Computed values

| compound | space group | case | method | remark | result | measured |
|---|---|---|---|---|---|---|
| Si2C3 | I-4m2 | +2.4% uniaxial strain along [001], other dimensions held | r²SCAN | - | mean distance to the nearest neighbour 1.831 Å; shortest distance from Si to its first shell of neighbours 1.869 Å; longest distance from Si to its first shell of neighbours 1.875 Å | - |
| trigonal GaAlN2 | #156 | - | PBE+D3(BJ) | - | volume 11.2 Å³/atom | - |
| hexagonal BaHfSi3O9 | #188 | under biaxial strain of +0.8% in the (0001) plane | mBJ | - | hole mass (harmonic mean over directions) 3.464 m_e | - |
| ZrTa3Ge4 | Pmm2 | - | PBE | - | volume 17.7 Å³/atom | - |
| trigonal PbSi5 | #156 | - | PET-OMat-S (machine-learned potential) | - | bulk modulus 66 GPa | - |
| rhombohedral NiAl | #166 | under biaxial strain of +0.8% in the (0001) plane | PET-OMat-S (machine-learned potential) | - | volume 12.7 Å³/atom | unstrained NiAl (Pm-3m): volume = 11.96 Å³/atom (diffraction) |
| cubic CsPbBr3 | - | - | r²SCAN | without LO-TO splitting | highest zone-center phonon 86 cm-1 | - |
| monoclinic Ti5Nb2N7 | #12 | - | PBE | - | density of states within about 0.4 eV of the Fermi level 0.442 states/eV per atom; shear modulus (Hill average) 175.2 GPa; Young's modulus (Hill average) 436.3 GPa | - |
| rhombohedral YSc2InN4 | #166 | -1.2% [0001] uniaxial strain | PBEsol | - | hole mass (harmonic mean over directions) 0.530 m_e; energy relative to the unstrained cell 1.895 meV/atom; uniaxial stress, positive in tension -3.918 GPa | - |
| beta-Si3N4 | #176 | +1.5% (0001) biaxial strain, out-of-plane dimension fixed | GFN1-xTB (tight binding) | - | electron effective mass 1.25 m_e | Si3N4 (amorphous): electron mass = 0.5 m_e (film, approximate value) |
| layered hexagonal ScN | - | initially wurtzite | PBE | - | calculated smallest direct gap 1.173 eV | ScN (rock-salt, Fm-3m): smallest direct gap = 2.1 eV |
| AgInCuSn | Pm | -3% uniaxial strain along [001], other dimensions held | PET-OMAD-S (machine-learned potential) | - | energy relative to the unstrained cell 4.498 meV/atom; uniaxial stress, positive in tension -2.609 GPa | - |